Computed values

* MnO(OH) (Cm): r2SCAN+U total magnetic moment per atom 0.00 μB per atom
* MoO<sub>2</sub>Br<sub>2</sub> (Cm, monoclinic): r2SCAN+rVV10 heat of formation -1.41 eV per atom; vs lab value: MoO2Br2 (phase not stated): formation enthalpy -150.4 kcal/mol, or -1.304 eV/atom (298 K)
* Cr2OF3 (C2/c): r2SCAN+U largest site-resolved magnetic moment 2.98 Bohr magnetons, saturation magnetization 0.50 T, magnetic energy difference ΔE = E<sub>other</sub> − E<sub>FM</sub> (lowest-energy other order) -11 meV per magnetic atom
* TlCu(SeO<sub>4</sub>)(OH) (P2<sub>1</sub>/m, monoclinic): r2SCAN+rVV10 average volume per atom 13.2 A^3/atom; vs lab value: volume 13.69 Å³/atom (diffraction)
* Li<sub>2</sub>CdSiO<sub>4</sub> (P-42m, tetragonal): r2SCAN meta-GGA calculated density 4.05 g/cm³, formation energy with respect to competing phases 76 meV per atom, cohesion energy 4.85 eV per atom
* Ba<sub>2</sub>PdP<sub>2</sub> (Immm, orthorhombic): r2SCAN meta-GGA average volume per atom 25.8 A^3/atom
* CaZn<sub>2</sub>N<sub>2</sub> (P-3m1, trigonal): r2SCAN meta-GGA ε<sub>elec</sub> from r2SCAN 6.97
* Pb<sub>3</sub>WO<sub>6</sub> (Cmc2<sub>1</sub>, orthorhombic): DFT (PBE) theoretical minimum vertical gap between the valence and conduction bands 2.97 eV
* BaCdThO<sub>4</sub> (Cmc2<sub>1</sub>, orthorhombic): HSE06 hybrid DFT theoretical minimum vertical gap between the valence and conduction bands 4.23 eV
* AlI2Br (C2/m): r2SCAN+D4 calculated density 3.61 g/cm³, formation energy with respect to competing phases 10 meV per atom
* MgHf<sub>2</sub>O<sub>5</sub> (C2/m, monoclinic): HSE06 hybrid DFT total magnetic moment per atom 0.00 μB per atom
* CaGeB<sub>3</sub> (C2/m, monoclinic): DFT (PBE) average volume per atom 13.4 A^3/atom